DFT results

## rock-salt calcium oxide, (110) biaxial strain, ε = +2%
HSE06 results
calculated band gap E_g: 5.18 eV
experiment: unstrained CaO (Fm-3m): band gap 7.0 eV

## wolframite indium tantalate in #13, ε_biax = +1% in the (001) plane, all other strains zero
r²SCAN results
minimum optical phonon frequency ω_min at the Γ point (imaginary modes negative): 104.9 cm-1

## dicobalt silicide (Co₂Si) in #225, ε_biax = +2% in the (001) plane, all other strains zero
r²SCAN+rVV10 results
magnetic moment per atom: 0.38 μB/atom

## rutile iridium oxide, +1% axial strain in the [100] direction
r²SCAN results
near-Fermi-level density of states (DOS, window half-width ≈ 0.2 eV): 0.480 states/eV per atom
strain energy per atom: 0.347 meV per atom
tension-positive uniaxial stress: 1.052 GPa

## InAl4N2P3 in R3m, +1% biaxial strain in the (10-10) plane
HISS+SOC results
calculated band gap E_g: 0.96 eV

## ordered Cs₀.₅Rb₀.₅Br in #123
PET-MAD-S 1.6+D3(BJ) (machine-learned potential) results
ΔH_f: -2.18 eV/atom

## In₄BAs₅ in #160
PET-OMat-S (machine-learned potential) results
incompressibility: 54 GPa

## Ga2Al2As3Bi in R3m
HSE06 results
near-Fermi-level density of states (DOS, window half-width ≈ 0.2 eV): 0.019 states/eV per atom